Computed values

Crystal & Space group & System & experimental value & Method & Remark & Result \\
\hline
CdSnPAs & I212121 & - & - & DFT-HSE06 & - & calculated lowest direct bandgap 0.711 eV \\
R-niobium pentoxide & - & ε_[010] = +1%, uniaxial & unstrained Nb2O5 (phase not stated): density 4.55 g/cm³ & DFT-r2SCAN & - & lattice parameter a 12.83 Å; unit cell dimension b 3.861 Å; lattice constant c 3.980 Å; volumetric mass density 4.478 g/cm³; mean nearest-neighbour distance 1.858 Å; smallest first-neighbour distance of niobium 1.774 Å \\
ordered GeS0.5Se1.5 & Cm, monoclinic & -3.6% biaxial strain in (001), no Poisson relaxation & - & DFT (LDA) & - & calculated energy band gap 0.67 eV \\
antiperovskite OPbSr3 & - & - & - & DFT-PBEsol & - & calculated energy band gap 0.00 eV \\
TaGaSCl4 & C2 & - & - & optB88-vdW & doubtful & conduction-band effective mass 1.75 m0 \\
HgLi2Se4Si & I-42m, tetragonal & - & - & DFT-r2SCAN & - & average volume per atom 24.0 Å³/atom \\
2-MnP4 & P-1 & - & volume 14.61 Å³/atom (diffraction) & DFT (LDA) & - & average volume per atom 14.0 Å³/atom \\
ordered Cd0.8Hg0.2S0.2Te0.8 & R3m, rhombohedral & - & - & DFT-HSE06 & - & formation enthalpy -0.54 eV/atom \\
Nb3Au & Pm-3n & +3% biaxial strain in the (111) plane & - & DFT-r2SCAN & - & softest optical mode frequency at q = 0 (negative if unstable) 74.10 cm-1 \\
AgBr5Pb2 & C2/c, monoclinic & at a pressure of 1.5 GPa & AgBr5Pb2 (C2/c) at ambient pressure: volume 29.22 Å³/atom (diffraction) & CHGNet 0.3.0 (machine-learned potential) & - & average volume per atom 29.3 Å³/atom \\
Ba2O3Sr2 & Cmm2, orthorhombic & - & - & DFT-PBEsol & - & Voigt–Reuss–Hill shear modulus 11.81 GPa; modulus of elasticity (Hill average) 32.19 GPa; highest Γ-point phonon frequency of the simulation cell 348.2 cm-1; Ba4O3–Sr4O3 mixing energy (P-43m endmembers as reference) 7.901 meV per atom; Hill-averaged Poisson ratio 0.362; aggregate compressional wave velocity VP 3.608 km s⁻¹ \\
Ag4HfMg & Cmmm, orthorhombic & at a pressure of 6 GPa & - & DFT-HSE06 & without LO-TO splitting & highest optical phonon frequency at Γ 249 cm-1 \\
Cs3SeO4H & P-43m & - & - & r2SCAN+D4 & - & average volume per atom 25.0 Å³/atom \\
As2Li3Lu & P-3m1, trigonal & - & - & DFT-r2SCAN & - & average volume per atom 16.8 Å³/atom \\
Al2AuNb & P4/mmm, tetragonal & - & - & r2SCAN+SOC & - & formation enthalpy -0.48 eV/atom \\
CdMnSe2 & Pmm2, orthorhombic & - & - & optB88-vdW+U & not the ground state & magnetic moment per atom 1.25 μ_B/atom \\
Cs2HgSe & Fm-3m & - & - & DFT-r2SCAN & without LO-TO splitting & highest optical phonon frequency at Γ 77 cm-1 \\
CsMg4P2As & P4/mmm & - & - & PET-MAD-S 1.6 (machine-learned potential) & - & incompressibility 31 GPa \\
ordered Ga1.5Al0.5NP & P3m1, trigonal & - & - & DFT-PBEsol & - & average volume per atom 15.3 Å³/atom \\
CsF5RbSb & Amm2, orthorhombic & (100)-plane biaxial strain: +0.8% & - & optB88-vdW & - & average volume per atom 20.5 Å³/atom \\
Lu2TeSeH2 & P-6m2 & 2 + 2 superlattice & - & DFT-PBEsol & - & formation enthalpy -1.26 eV/atom \\
As2CaCu2La & P-3m1, trigonal & - & - & DFT-r2SCAN & - & volumetric mass density 6.096 g/cm³; mean nearest-neighbour distance 2.645 Å; lattice parameter a 4.152 Å; lattice constant c 8.318 Å; ⟨d⟩ from the Cu site to its 3 NNs 2.400 Å \\
Br5Cd2ClSr & Cm, monoclinic & - & - & DFT-r2SCAN & - & static k value 6.6 \\
GaIrZr4 & I422, tetragonal & - & - & DFT-PBEsol & without LO-TO splitting & highest optical phonon frequency at Γ 248 cm-1 \\